Simulation summary

crystal  space group  case  theory  remark  result  experiment
rock-salt RbCl  Fm-3m  -  HSEsol  -  static dielectric constant 5.1  static permittivity = 4.92 (298 K)
FeOCl  Pmmn  -  DFT-PBE  from a calculation that gave no moduli  elastic constant C11 105 GPa; elastic constant C12 44.1 GPa; elastic constant C13 1.3 GPa; elastic constant C33 3.2 GPa; elastic constant C44 0.3 GPa; elastic constant C66 40.9 GPa  -
Ca2CuO3  Immm  -  r2SCAN+D3  -  longitudinal speed of sound 7.25 km/s; transverse speed of sound 4.13 km/s; Debye temperature 583 K  Debye temperature = 521 K (single crystal, calorimetric, heat capacity)
L12 ScPt₃  Pm-3m  -  MS2  -  formation energy -1.06 eV per atom  formation enthalpy = -380 kJ/mol
face-centered cubic Pd  -  -  vdW-DF-cx  -  spin moment of Pd 0.09 μB  -
Ba₃GeS₅  Pnma  -  HSE06+D3  -  formation energy -1.91 eV per atom  -
LuCd₄O(BO₃)₃  Cm  -  HSE06+D3  -  calculated least direct gap 3.97 eV  -
KEuPSe₄  P2₁/m  -  HSEsol  -  volume 29.2 Å³ per atom  volume = 29.30 Å³/atom (173 K, diffraction)
SbTeI  C2/m  -  vdW-DF2  -  volume 41.7 Å³ per atom  volume = 34.63 Å³/atom (diffraction)
YAg  Pm-3m  -  MS2  -  volume 23.6 Å³ per atom  volume = 23.70 Å³/atom (diffraction)
C15 YIr₂  Fd-3m  -  vdW-DF3-opt2  -  volume 17.8 Å³ per atom  volume = 17.58 Å³/atom (diffraction)
alpha-Cd₃P₂  -  -  revPBE  -  volume 25.2 Å³ per atom  Cd3P2 (Pn-3m): volume = 22.25 Å³/atom (diffraction)
VCl3  R-3  -  r2SCAN+D4  -  lattice constant a 6.091 Å; lattice constant c 17.528 Å  a = 6.045, c = 17.45 Å (hexagonal, 298 K)
Ba₂Cu₃O₄Cl₂  I4/mmm  -  revTPSS  -  formation energy -1.52 eV per atom  -
Pb2NbO2(SeO3)2Cl  P21  -  DFT-PBE  -  formation energy -1.44 eV per atom  -
CsIO₃  R3m  -  r2SCANh  -  formation energy -0.99 eV per atom  CsIO3 (phase not stated): formation enthalpy = -526.3 kJ/mol (298 K)
cubic Fe₃O₄  -  -  revPBE+D3  D3 may have made this false  magnetic moment 0.57 μB per atom  saturation moment per atom = 0.586 μB (approximate)
α-PbAlO(BO₃)  -  -  BEEF-vdW  -  bulk modulus 68 GPa  -
chalcopyrite CdSnAs₂  I-42d  -  B3LYP  -  elastic constant C33 69.9 GPa; elastic constant C44 29.7 GPa; elastic constant C66 31.5 GPa  -
BaGa₄Se₇  Pc  -  DFT-HSE06  -  formation energy -1.02 eV per atom  -
Sn₂P₂Se₆  P2₁/c  -  r2SCAN+D3  -  volume 25.9 Å³ per atom  volume = 25.25 Å³/atom (diffraction)
CaAlSiN₃  Cc  -  rev-vdW-DF2  -  volume 11.8 Å³ per atom  -
CsNbB₂O₆  Pmn2₁  on the r2SCAN structure  CAM-B3LYP  -  calculated least direct gap 8.30 eV  -
SrCd₂Sb₂  P-3m1  -  PBE+D3  -  lattice constant a 4.716 Å; lattice constant c 7.731 Å  a = 4.709, c = 7.822 Å (diffraction)